Computed values

Crystal	Space group	System	Theory	Remark	Result	measured
α-quartz GeO2	P3_121, No. 152	+6.75% shear strain between [1-100] and [11-20]	HSE06	-	theoretical E_g (direct) 5.434 eV	unstrained GeO2 (hexagonal, quartz type, P3121): band gap = 6.6 eV
InGaAlN3	P6_3mc, No. 186	-	HSE06	-	theoretical E_g (direct) 2.096 eV	-
GaAs	-	+6.75% shear strain between [001] and [110]	HSE06	-	theoretical E_g (direct) 0.932 eV; strain energy 19.42 meV per atom; shear component of the stress tensor 4.010 GPa	unstrained GaAs (zincblende, F-43m): band gap = 1.42 eV (300 K, spectroscopic ellipsometry)
VPtO4	I41md	-	HSE06	not the ground state	theoretical E_g (direct) 2.552 eV; largest atomic spin magnetic moment 0.876 Bohr magnetons	-
HBr phase III	Cmc21	-	GW (G0W0 from PBE)	-	theoretical E_g (direct) 7.498 eV	-
CdAlAsSe	R3m	on the lattice of ZnAlAsSe	HSEsol	-	theoretical E_g (direct) 2.532 eV	-
Sn3O4	P2_1/c, No. 14	-1% uniaxial strain along [001]	LDA	-	theoretical E_g (direct) 2.127 eV	-
Ge3S2Se	Immm, No. 71	-	N12-SX	-	theoretical E_g (direct) 0.211 eV	-
Na2YScS4	P-3m1	-	GW (G0W0 from r2SCAN)	-	theoretical E_g (direct) 4.254 eV	-
FrNbN2	Fd-3m, No. 227	-	PBEsol	-	theoretical E_g (direct) 1.683 eV	-
Li3N	Pm-3m	-1.5% uniaxial strain along [001]	r2SCAN	-	theoretical E_g (direct) 2.043 eV	-
Ca2InO3Cl	P4/nmm, No. 129	-	LC-ωPBE	-	theoretical E_g (direct) 10.23 eV	-
SnPtS4	Imma, No. 74	-	HSE06	-	theoretical E_g (direct) 1.995 eV	-
RbCsI2O6	Pm, No. 6	-	HSE06	-	theoretical E_g (direct) 4.326 eV	-
AuC2N3	Cmcm, No. 63	+2.4% biaxial strain in the (001) plane	DD-RSH-CAM	doubtful: the step to a band edge, which was taken from another method's bands, may not hold here	theoretical E_g (direct) 5.017 eV	-
CdSiF6	R-3	-	GW (G0W0 from r2SCAN)	-	theoretical E_g (direct) 9.691 eV	-
RbAgPtF6	P312	-	DD-PBE0	-	theoretical E_g (direct) 7.134 eV	-
LaAlCN2O2	P3m1, No. 156	-	r2SCAN	-	theoretical E_g (direct) 3.417 eV	-
CsNaIn2O2	Cm	-	HSE06	-	theoretical E_g (direct) 1.903 eV; directionally averaged hole effective mass (harmonic mean) 2.108 mₑ; Voigt–Reuss–Hill shear modulus 10.68 GPa; isotropic Young's modulus in the Voigt–Reuss–Hill (VRH) scheme 26.85 GPa; Poisson's ratio (Hill) 0.257; polycrystalline P-wave velocity 2.693 km/s	-
B4N3P	Pm, No. 6	-	r2SCANh	-	theoretical E_g (direct) 2.561 eV	-
cubic GaN	-	-	MGGAC	-	theoretical E_g (direct) 2.462 eV	band gap = 3.3 eV (zincblende, 0 K)
Ba2CaSe3	P-3m1, No. 164	-	r2SCAN0	-	theoretical E_g (direct) 4.183 eV	-
Bi2Sb2SSeTe4	Cm, No. 8	-	LDA	-	theoretical E_g (direct) 0.444 eV	-
BaCaAuBi	F-43m, No. 216	-	r2SCAN	-	theoretical E_g (direct) 1.049 eV	-